Computed values

* α-quartz SiO$_{2}$ (P3$_{2}$21, trigonal): SevenNet-0 (machine-learned potential) cell volume per atom 13.4 Å^3/atom [experiment: volume 12.56 Å³/atom (diffraction)]
* Sn2GeSi5 (R3m): PBE mean density of states in a window of roughly ±0.4 eV centred on E$_{F}$ 0.051 states/eV per atom
* tr3-CaSi$_{2}$(11-20) surface, film 5.7 angstroms in thickness: r2SCAN vacuum work function 2.60 eV
* monoclinic In$_{5}$GaPSb$_{4}$As (Cm, monoclinic): WC cell volume per atom 31.3 Å^3/atom
* orthorhombic RuAuGe$_{2}$(100) surface (Pmn2$_{1}$, orthorhombic), film 3.7 angstroms in thickness: PBEsol surface energy 1.16 J/m2
* tetragonal PtPdSi (I-4m2, tetragonal): PBE unit-cell edge length a 4.054 angstrom, c-axis lattice parameter 5.731 angstrom
* orthorhombic Ga$_{4}$PAs$_{3}$ (Pmm2, orthorhombic), neutral Ga$_\text{i}$ defect, vs. pure elements, 32 atoms/cell: PET-OMat-S (machine-learned potential) E$_{form}$ 2.42 eV
* monoclinic SnSi$_{3}$C$_{2}$Ge$_{2}$ (Pm, monoclinic), P$_\text{C}$ defect (next to 3 Si and 1 Sn), 12.5% P doping: PBEsol mean density of states in a window of roughly ±0.4 eV centred on E$_{F}$ 0.114 states/eV per atom
* MnFeCo2 (Immm): PBE (remark: doubtful) mean density of states in a window of roughly ±0.2 eV centred on E$_{F}$ 0.880 states/eV per atom
* trigonal InGaP$_{2}$ (P3m1, trigonal), neutral Va$_\text{P}$ defect (site 1 of 6), 36 atoms per supercell: PBE average outward breathing displacement of the defect's nearest neighbours -0.256 angstrom, largest displacement magnitude among host-lattice atoms 0.385 angstrom
* InAlS3 (R3c): PET-OMat-S (machine-learned potential) elastic constant C$_{44}$ 29.01 GPa, Poisson's ratio (Voigt–Reuss–Hill average) 0.310, aggregate compressional wave velocity V$_{P}$ 5.629 km s⁻¹, v$_{t}$ (polycrystal) 2.954 km s⁻¹, θ$_{D}$^el 362.7 K
* GaSb(110) surface, film 8.8 angstroms in thickness: PBE+D3(BJ) ionization potential 4.52 eV [experiment: ionisation energy 4.91 eV ((110) face)]